Computed values

crystal, symmetry, case, theory, remark, result, experiment
NaCl-type AlAs, -, -, LAK, -, density of states within about 0.2 eV of the Fermi energy 0.356 states/eV per atom; avg. Fermi velocity vF 7.337 10⁵ m/s; energy relative to zinc blende 512.9 meV per atom, -
Sb6SSe4Te4, -, sheet, PBEsol0, doubtful, ionisation energy 5.87 eV, -
Sn4Hf3GeN8, Pm, +0.5% biaxial strain in the (100) plane, DFT-LDA, -, computed bandgap 1.28 eV, -
GdScO3, Pnma, +0.8% uniaxial strain along [010], DFT (PBEsol), -, maximum distance from Gd to its first-shell neighbors 2.881 angstrom; mean transverse normal strain -0.215 %, -
Ni₄AuCuSn₂, R3̄m, under uniaxial strain of -1.5% in the [112̄0] direction, PET-OMat-S (machine-learned potential), -, strain energy -0.300 meV per atom; axial stress under uniaxial loading (tensile positive) 0.450 GPa, -
GaS, R-3m, "+2.4% biaxial strain in the (0001) plane, other dimensions held", r2SCANh, -, computed direct band gap 1.872 eV, "GaS (3-layer polytype, R-3m): band gap = 2.55 eV (film, room-temperature photoluminescence)"
BiSn, Fm3̄m, under uniaxial strain of +1% in the [110] direction, DFT (PBE), -, computed bandgap 0.00 eV, -
NbMoS₃Se, -, "isolated sheet, +1% equibiaxial in-plane strain", DFT-LDA, -, density of states within about 0.2 eV of the Fermi energy 0.546 states/eV per atom, -
WMoSe4, P-6m2, +2.4% biaxial strain in the (0001) plane, PET-MAD-S 1.6+D3(BJ) (machine-learned potential), -, volume per atom 21.6 Å3/atom, -
BeBi3PS4, P-43m, -, DFT-LDA, -, harmonic mean of the directional hole effective masses 0.147 m_0, -
Ga4Sb3Bi, Cm, -, PET-OMat-S (machine-learned potential), -, ΔHf -0.09 eV/atom, -
NaCuSe, P4/nmm, -, HSE06 hybrid DFT, -, computed direct band gap 1.274 eV, -
Ta₃Si₄C₅Ge₂, Cm, -, PET-OMat-S (machine-learned potential), -, minimum optical phonon frequency ω_min at the Γ point (imaginary modes negative) -32.52 1/cm, -
InGaAl₂N₄, P3m1, -, DFT (PBE), -, effective mass of electrons 0.19 m_0, -
WMo, P2₁/m, -, PBE+rVV10L, doubtful: it includes the strain energy of another functional's geometry, ΔHf 0.00 eV/atom, -
FeSb, Cmcm, -, r2SCAN meta-GGA, -, density of states within about 0.4 eV of the Fermi energy 0.714 states/eV per atom; largest local magnetic moment (spin contribution) 2.149 μ_B, -